First-principles data

Crystal; Space group; System; Functional; Remark; Result; experiment
Sc4BiAs2; P21/m; Sb substituting for Bi, 1 in 4; vdW-DF2; -; density of states N(E) averaged over approximately EF ± 0.4 eV 0.686 states/eV per atom; -
BiY₄As₂Se; #10; -; r²SCAN; -; "cell length a 7.252 Å; b-axis length 4.189 Å; length of lattice vector c 7.313 Å"; -
CrRbSe₂; #160; neutral Cuᵢ defect, 28-atom cell, from the pure elements; PBEsol; -; energy of formation 1.51 eV; -
CoIr; #62; (010) face, 8.4 Å film; r²SCAN; -; net magnetic moment μ 1.17 μ_B/atom; -
ZrScPSe; #160; neutral Seᵢ defect, 52-atom cell, from the pure elements; HSE06; doubtful: it includes the strain energy of another functional's geometry; energy of formation 2.71 eV; -
RuAl2; I4/mmm; -; HSE06; -; "theoretical max. energy gap near EF 0.448 eV; theoretical energy separation between the highest filled and lowest empty states 0.448 eV"; RuAl2 (Fddd): band gap 0.3 eV (polycrystal, 95% dense, Arrhenius fit of resistivity above 500 K)
SnFe₂Ba₃O₉; #164; -; PBEsol; -; elastic Debye temperature θD 515.9 K; -
Pt₄Ru₅; #139; (001) face, 5.7 Å film; r²SCAN; -; surface energy per unit area 2.83 J/m²; -
Zn₂Ni₄La; #139; (101) face, 11.7 Å film; r²SCAN; -; surface energy per unit area 1.56 J/m²; -
spinel Ni₂GeO₄; -; Au_Ge defect, 1 in 4; PBEsol; -; "total spin magnetic moment of the cell 12.96 μB; largest atomic spin magnetic moment 1.458 μB"; -
ZnSr; #62; (001) face, 12.4 Å film; PBEsol; doubtful; density of states N(E) averaged over approximately EF ± 0.2 eV 0.914 states/eV per atom; -
CuGeAsS; #160; P_As defect, 25% P; PBEsol+SOC; -; density of states N(E) averaged over approximately EF ± 0.4 eV 0.125 states/eV per atom; -